First-principles data

wurtzite GaAs in P63mc, #186, +1.2% biaxial strain in the (0001) plane by PET-OMat-S+D3(BJ) (machine-learned potential) (remark: without LO-TO splitting) -> highest-frequency Γ mode without LO–TO splitting 257 cm-1; vs expt.: GaAs (P63mc): highest zone-centre phonon = 267 cm⁻¹ (nanostructure, Raman scattering at room temperature)
H3Cu2O3I in R-3m, #166 by GGA-PBEsol (remark: doubtful) -> E_f -0.7 eV per atom
Mg4ZrHfO8 in C2/m, #12 by SevenNet-l3i5 (machine-learned potential) -> bulk modulus B0 127 GPa
In4SbP3 in P-43m, #215, +2.4% biaxial strain in the (001) plane by PET-OMat-S (machine-learned potential) -> cell volume per atom 29 Å³/atom
K3S2O in P3, +1.6% biaxial strain in the (0001) plane by SevenNet-l3i5 (machine-learned potential) -> energy difference ΔE with respect to the unstrained lattice 2.036 meV atom⁻¹, ⟨σ∥⟩ (tension positive) 0.742 GPa
TiSiC2 in R3m by GGA-PBEsol -> hole effective mass (harmonic mean over directions) 1.384 m_e
Bi2MnFeO6 in R3 by GGA-PBE -> theoretical density 8.246 g/cm³, mean nearest-neighbor separation 2.035 Å, unit-cell edge length a 5.601 Å, unit-cell parameter c 13.89 Å, average of the 6 shortest interatomic distances from the Mn site 1.991 Å
HfZr3O8 in P-4m2, #115, +2% uniaxial strain along [110] by HSE06@PBE -> computed Eg (direct) 6.065 eV
Pt3CoGeSi3 in Pm, #6 by MACE-MPA-0 (machine-learned potential) -> wavenumber of the lowest-lying optical phonon at the Brillouin zone centre (negative if imaginary) 44.79 cm-1
NbTi3O8 in C2/m, +2.4% biaxial strain in the (100) plane, other dimensions held by GGA-PBEsol -> energy difference ΔE with respect to the unstrained lattice 18.79 meV atom⁻¹, ⟨σ∥⟩ (tension positive) 11.61 GPa
NaLiV2O6 in C2/c, #15, -2% biaxial strain in the (001) plane by GGA-PBEsol -> unit-cell edge length a 9.807 Å, lattice parameter b 9.840 Å, unit-cell parameter c 5.821 Å, theoretical density 2.897 g/cm³, mean nearest-neighbor separation 1.777 Å, shortest V nearest-neighbour distance 1.648 Å; vs expt.: NaLiV2O6 (C2/c): a = 10.187, b = 9.074, c = 5.84 Å (on the paper's own axes)
Li2CaSiO4 in P3121 by rigid-ion Morse (force field) -> G_VRH 35.23 GPa, E_VRH 94.26 GPa, elastic constant C11 122.6 GPa, elastic constant C12 72.28 GPa, elastic constant C13 78.41 GPa, elastic constant C33 189.7 GPa
Na3Cl2Br in I4/mmm by GGA-PBEsol -> wavenumber of the lowest-lying optical phonon at the Brillouin zone centre (negative if imaginary) 55.10 cm-1, average electronic part of the relative permittivity 2.691, direction-averaged n(0) 1.641, extraordinary minus ordinary refractive index -0.005
SrSbP in P4/nmm, #129, +2.4% biaxial strain in the (001) plane by LDA -> energy difference ΔE with respect to the unstrained lattice 12.67 meV atom⁻¹, ⟨σ∥⟩ (tension positive) 2.933 GPa
hcp Ru, at 7.5 GPa by GGA-PBEsol -> DOS near EF (about ±0.2 eV) 0.768 states/eV per atom, mean magnitude of the group velocity on the Fermi surface 6.763 10⁵ m/s, temperature of fusion (T_fus) 2987 K; vs expt.: Ru (cph, P63/mmc) at ambient pressure: melting point = 2310 °C, or 2583 K
AlNbMo2 in Fm-3m, #225 by MACE-MPA-0 (machine-learned potential) (remark: without LO-TO splitting) -> highest-frequency Γ mode without LO–TO splitting 246 cm-1
Zn2STe in P-4m2, #115, -2% biaxial strain in the (001) plane by GGA-PBE -> energy difference ΔE with respect to the unstrained lattice 4.798 meV atom⁻¹, ⟨σ∥⟩ (tension positive) -1.566 GPa
Si2CN4 in Aea2, #41, -2.4% biaxial strain in the (001) plane by GGA-PBEsol -> energy difference ΔE with respect to the unstrained lattice 16.94 meV atom⁻¹, ⟨σ∥⟩ (tension positive) -7.036 GPa
Ge4S5TeSe2 in Cm, #8, on the lattice of Sn4S5TeSe2 by GGA-PBEsol -> mean nearest-neighbor separation 2.508 Å, average of the 6 shortest interatomic distances from the Ge site 2.580 Å
Au4CuIn2Sn in Pmm2, #25, at 12 GPa by r²SCAN -> DOS near EF (about ±0.2 eV) 0.304 states/eV per atom
VSnS4 in P3m1, #156, -0.5% biaxial strain in the (0001) plane by PBE+D3(BJ) -> maximum local spin moment 1.103 μB, energy difference ΔE with respect to the unstrained lattice 0.577 meV atom⁻¹, ⟨σ∥⟩ (tension positive) -0.840 GPa
TaNbW2S8 in Cmmm, #65 by LDA -> unit-cell edge length a 8.298 Å, lattice parameter b 8.357 Å, unit-cell parameter c 6.479 Å, theoretical density 6.638 g/cm³, mean nearest-neighbor separation 2.365 Å, shortest W nearest-neighbour distance 2.293 Å
TaW2N3 in P-6m2, #187 by PET-OMAD-S (machine-learned potential) (remark: without LO-TO splitting) -> highest-frequency Γ mode without LO–TO splitting 502 cm-1
PtAu in P4/mmm, #123, -0.5% biaxial strain in the (110) plane by r2SCAN+rVV10 -> cell volume per atom 16 Å³/atom
Ni3Pb2S2 in R-3m, +3% biaxial strain in the (0001) plane, other dimensions held by SevenNet-l3i5 (machine-learned potential) -> energy difference ΔE with respect to the unstrained lattice 12.86 meV atom⁻¹, ⟨σ∥⟩ (tension positive) 3.384 GPa
Sc2InN3 in I4/mmm, #139, -1.5% biaxial strain in the (001) plane, other dimensions held by HSE03 -> computed Eg (direct) 1.403 eV
InGaAl2O6 in R3 by MACE-MPA-0 (machine-learned potential) -> bulk modulus B0 195 GPa
PbAl2HfO6 in R32, #155 by TPSS -> hole effective mass (harmonic mean over directions) 1.266 m_e
TiWZn6 in P4/mmm by PW91 -> DOS near EF (about ±0.2 eV) 0.348 states/eV per atom
V in Im-3m, #229 by WC -> DOS near EF (about ±0.2 eV) 1.711 states/eV per atom, mean magnitude of the group velocity on the Fermi surface 4.089 10⁵ m/s, G_VRH 33.23 GPa, E_VRH 94.40 GPa, elastic constant C11 290.0 GPa, elastic constant C12 151.5 GPa; vs expt.: shear modulus = 47.85 GPa, Young's modulus = 131 GPa (bcc, 298 K), C11 = 228 GPa (single crystal, 300 K), C12 = 118.7 GPa (cubic, single crystal, 300 K)
Ti3Mo3Al2C4 in P-3m1, #164, at 8 GPa by GGA-PBEsol (remark: doubtful: the average over energy may be far from the value at the Fermi level itself, and can even change the other way) -> DOS near EF (about ±0.4 eV) 0.425 states/eV per atom
Cs2ScInI6 in Fm-3m, #225 by HSE06 -> computed Eg (direct) 2.878 eV